First-principles data

HfZrTi2Si4 [Pmmm], at 12 GPa | DFT (PBEsol) | cell volume per atom 14.5 Å³ per atom
Be2MgP2 [P-3m1, #164] | revPBE | cell volume per atom 14.6 Å³ per atom
Al2O6ScY [I-42m, #121] | r2SCAN meta-GGA | cell volume per atom 9.7 Å³ per atom
CdHgS2 [P3m1] | PET-MAD-S 1.6 (machine-learned potential) | cell volume per atom 25.8 Å³ per atom
FeHSe2 [Pnnm, #58] | PET-OMat-S (machine-learned potential) | cell volume per atom 14.1 Å³ per atom
filled skutterudite Fe4LaP12 | MS2 | cell volume per atom 13.9 Å³ per atom [measured: volume 14.13 Å³/atom (diffraction)]
GeN8Si5 [I-4, #82] | PET-OMat-S (machine-learned potential) | cell volume per atom 10.1 Å³ per atom
MgO3Zn2 [C2/m, #12], -0.75% (001) biaxial strain | MACE-MPA-0 (machine-learned potential) | cell volume per atom 9.9 Å³ per atom
CuF4Ni [Cmmm, #65], -1.5% [100] uniaxial strain | PET-OMat-S (machine-learned potential) (remark: doubtful: it relaxed to a cell whose proportions differ from the given one's by over 8%) | cell volume per atom 11.5 Å³ per atom
TaW2N3 [R32] | PET-OMat-S (machine-learned potential) | cell volume per atom 10.6 Å³ per atom
MgO2Zn [P4/mmm, #123], -1.5% [110] uniaxial strain | DFT (PBE) | cell volume per atom 9.9 Å³ per atom
CuRb5Se3 [P-62m, #189], +3% (11-20) biaxial strain | DFT (PBE) | cell volume per atom 42.8 Å³ per atom